orthorhombic AgCs2I (Cmcm, No. 63) was studied in r2SCAN+rVV10, where its volume equals 50 Å³/atom. Within r2SCAN+rVV10, orthorhombic PdRbCsS2 (Imm2, No. 44) is found to have a volume of 27 Å³/atom. cubic FeCu6GeS8 (F-43m, No. 216) was studied in DFT (r2SCAN), where its volume equals 18 Å³/atom. CuPt2F12 (P-1) was studied in r2SCAN+U+rVV10, where its volume equals 12 Å³/atom. tetragonal In2PdIrBa (P4/nmm, No. 129) was studied in DFT (r2SCAN), where its volume equals 24 Å³/atom. C34H26Co2N8O10 (P-1) was studied in r2SCAN+rVV10, where its volume equals 10 Å³/atom. orthorhombic VIn2Cl5 (Imm2, No. 44) was studied in r2SCAN+U+rVV10, where its volume equals 30 Å³/atom. Within r2SCAN+rVV10, CaBr2·4H2O (P-1) is found to have a volume of 11 Å³/atom. hexagonal Ga2FeTa6 (P-62m, No. 189) was studied in DFT (r2SCAN), where its volume equals 16 Å³/atom. Within r2SCAN+rVV10, monoclinic Ba6As2PN (P2_1/c, No. 14) is found to have a volume of 35 Å³/atom. orthorhombic Sc2BaO4 (Cmcm, No. 63) was studied in DFT (r2SCAN), where its volume equals 13 Å³/atom. When Sc2BaO4 (C2/c) is measured, the volume is 14.01 Å³/atom (diffraction). Within DFT (r2SCAN), orthorhombic CdAuSr (Pnma, No. 62) is found to have a volume of 26 Å³/atom.